{"compound": "Co2CaSi2", "space_group": "#139", "system": "(001) in-plane biaxial strain of -1.2%", "method": "HSE06", "electronic density of states near the Fermi level (within about 0.2 eV) [states/eV per atom]": 0.218, "E_strained − E_unstrained [meV per atom]": 3.877, "mean in-plane normal stress in the tension-positive convention [GPa]": -3.602}
{"compound": "In2Ga2Sb3As", "space_group": "P3m1", "method": "LDA", "electronic density of states near the Fermi level (within about 0.2 eV) [states/eV per atom]": 0.078}
{"compound": "Ga3PSb2", "space_group": "#156", "system": "external pressure of 2 GPa", "method": "mBEEF", "electronic density of states near the Fermi level (within about 0.2 eV) [states/eV per atom]": 0.026}
{"compound": "tungsten", "space_group": "#223", "method": "LDA", "electronic density of states near the Fermi level (within about 0.2 eV) [states/eV per atom]": 0.317}
{"compound": "A15 AlV3", "method": "r2SCAN", "electronic density of states near the Fermi level (within about 0.2 eV) [states/eV per atom]": 1.194, "spin polarization P close to the Fermi level [%]": -19.77, "maximum site-projected spin moment [μB]": 0.454}
{"compound": "Cu3VY2", "space_group": "#166", "method": "HSE12s", "electronic density of states near the Fermi level (within about 0.2 eV) [states/eV per atom]": 0.470, "spin polarization P close to the Fermi level [%]": -32.20, "maximum site-projected spin moment [μB]": 3.033}
{"compound": "SrInZn2Ga", "space_group": "Imm2", "method": "HSE06", "electronic density of states near the Fermi level (within about 0.2 eV) [states/eV per atom]": 0.323}
{"compound": "Y2La3Al", "space_group": "#123", "method": "PBEsol", "electronic density of states near the Fermi level (within about 0.2 eV) [states/eV per atom]": 1.316, "direction-averaged Drude plasma frequency [eV]": 3.153, "ab-plane unscreened plasma frequency [eV]": 3.433, "free-carrier plasma energy in the c direction [eV]": 2.500, "directionally averaged resistivity–mean free path product [10⁻¹⁶ Ω m²]": 16.26, "(ρλ)_ab [10⁻¹⁶ Ω m²]": 14.05}
{"compound": "Al4CoRu2", "space_group": "#166", "system": "ε_[11-20] = +1%, uniaxial", "method": "PBEsol", "electronic density of states near the Fermi level (within about 0.2 eV) [states/eV per atom]": 0.509, "E_strained − E_unstrained [meV per atom]": 0.887, "σ_uniaxial (tensile > 0) [GPa]": 2.034}
{"compound": "Ir2HfSc", "space_group": "#225", "method": "PBEsol", "electronic density of states near the Fermi level (within about 0.2 eV) [states/eV per atom]": 0.772, "mean Fermi speed [10⁵ m/s]": 5.016, "direction-averaged Drude plasma frequency [eV]": 6.224, "directionally averaged resistivity–mean free path product [10⁻¹⁶ Ω m²]": 7.537}
{"compound": "Au2CsF3", "space_group": "#71", "system": "using the CsAg2F3 cell parameters", "method": "r2SCAN", "electronic density of states near the Fermi level (within about 0.2 eV) [states/eV per atom]": 0.283}
{"compound": "BiIn2AgS2", "space_group": "#119", "method": "HSE06", "electronic density of states near the Fermi level (within about 0.2 eV) [states/eV per atom]": 0.093}
{"compound": "Ge7C", "space_group": "#38", "system": "(001) in-plane biaxial strain of +1.6%", "method": "r2SCAN", "electronic density of states near the Fermi level (within about 0.2 eV) [states/eV per atom]": 0.106, "E_strained − E_unstrained [meV per atom]": 4.715, "mean in-plane normal stress in the tension-positive convention [GPa]": 2.280}
{"compound": "InPdPtSc", "space_group": "#216", "system": "(111) in-plane biaxial strain of -1.2%", "method": "LDA", "electronic density of states near the Fermi level (within about 0.2 eV) [states/eV per atom]": 0.477, "mean Fermi speed [10⁵ m/s]": 6.592}
{"compound": "PtNi5Sn2", "space_group": "I4/mmm", "method": "r2SCAN", "remark": "doubtful: the average over energy may be far from the value at the Fermi level itself, and can even change the other way", "electronic density of states near the Fermi level (within about 0.2 eV) [states/eV per atom]": 0.540}
{"compound": "hafnium tin carbide MAX phase", "method": "HSE06", "electronic density of states near the Fermi level (within about 0.2 eV) [states/eV per atom]": 0.285}
{"compound": "PtCu3Ag2", "space_group": "P-3m1", "method": "LDA", "electronic density of states near the Fermi level (within about 0.2 eV) [states/eV per atom]": 0.323}
{"compound": "Cu2Ti3", "space_group": "#139", "method": "BLYP", "electronic density of states near the Fermi level (within about 0.2 eV) [states/eV per atom]": 1.153}
{"compound": "NiFe2Mn2", "space_group": "#107", "method": "r2SCAN", "electronic density of states near the Fermi level (within about 0.2 eV) [states/eV per atom]": 0.587, "spin polarization P close to the Fermi level [%]": -52.27, "maximum site-projected spin moment [μB]": 3.854}
{"compound": "molybdenum diphosphide", "space_group": "#36", "system": "(100) in-plane biaxial strain of +2%", "method": "LDA", "electronic density of states near the Fermi level (within about 0.2 eV) [states/eV per atom]": 0.164, "E_strained − E_unstrained [meV per atom]": 14.40, "mean in-plane normal stress in the tension-positive convention [GPa]": 7.943}
{"compound": "In2Ga3N4Sb", "space_group": "#44", "method": "PBEsol", "electronic density of states near the Fermi level (within about 0.2 eV) [states/eV per atom]": 0.134}
{"compound": "AlZnLa", "space_group": "#12", "method": "vdW-DF2", "electronic density of states near the Fermi level (within about 0.2 eV) [states/eV per atom]": 0.738}
{"compound": "RuO2", "space_group": "P42/mnm", "system": "+1% uniaxial strain along [100]", "method": "HSE06", "electronic density of states near the Fermi level (within about 0.2 eV) [states/eV per atom]": 0.183, "E_strained − E_unstrained [meV per atom]": 0.450, "σ_uniaxial (tensile > 0) [GPa]": 1.432}
{"compound": "Mn3Ru", "space_group": "Pm-3m", "method": "LDA", "remark": "doubtful", "electronic density of states near the Fermi level (within about 0.2 eV) [states/eV per atom]": 1.478, "mean Fermi speed [10⁵ m/s]": 3.565}
{"compound": "TaZrSi", "space_group": "#139", "system": "shear strain of +3% between the [001] and [100] directions", "method": "SG4", "electronic density of states near the Fermi level (within about 0.2 eV) [states/eV per atom]": 0.502, "E_strained − E_unstrained [meV per atom]": 4.437, "shear stress σ_s [GPa]": 2.668}
{"compound": "Sn2HfTe6", "space_group": "#148", "system": "external pressure of 2 GPa", "method": "rVV10", "electronic density of states near the Fermi level (within about 0.2 eV) [states/eV per atom]": 0.759}
{"compound": "ZrY2P3", "space_group": "#139", "system": "(001) in-plane biaxial strain of -1%", "method": "r2SCAN", "electronic density of states near the Fermi level (within about 0.2 eV) [states/eV per atom]": 0.248, "E_strained − E_unstrained [meV per atom]": 3.744, "mean in-plane normal stress in the tension-positive convention [GPa]": -2.897}
{"compound": "RuSrSi3", "space_group": "#107", "system": "using the SrRuGe3 cell parameters", "method": "AM05", "electronic density of states near the Fermi level (within about 0.2 eV) [states/eV per atom]": 0.568}
{"compound": "Pt3Rh", "space_group": "#123", "method": "HSEsol", "electronic density of states near the Fermi level (within about 0.2 eV) [states/eV per atom]": 1.162, "mean Fermi speed [10⁵ m/s]": 4.375}
{"compound": "Cu2ScMg", "space_group": "#225", "system": "(111) in-plane biaxial strain of -2%", "method": "r2SCAN", "electronic density of states near the Fermi level (within about 0.2 eV) [states/eV per atom]": 0.617, "mean Fermi speed [10⁵ m/s]": 5.345, "E_strained − E_unstrained [meV per atom]": 7.743, "mean in-plane normal stress in the tension-positive convention [GPa]": -3.920}
{"compound": "Cu2Ni", "space_group": "#139", "system": "ε_[110] = -1.6%, uniaxial", "method": "PBEsol", "electronic density of states near the Fermi level (within about 0.2 eV) [states/eV per atom]": 0.662, "mean Fermi speed [10⁵ m/s]": 4.495, "E_strained − E_unstrained [meV per atom]": 0.782, "σ_uniaxial (tensile > 0) [GPa]": -1.502}
{"compound": "hexagonal FeGe", "space_group": "P6/mmm", "system": "-3.6% uniaxial strain along [1-100]", "method": "WC", "electronic density of states near the Fermi level (within about 0.2 eV) [states/eV per atom]": 0.800, "spin polarization P close to the Fermi level [%]": -51.90, "maximum site-projected spin moment [μB]": 1.637, "expt.": "unstrained FeGe (P6/mmm): ordered moment 1.6 μB (single crystal, for Fe, 4.2 K, single-crystal neutron diffraction)"}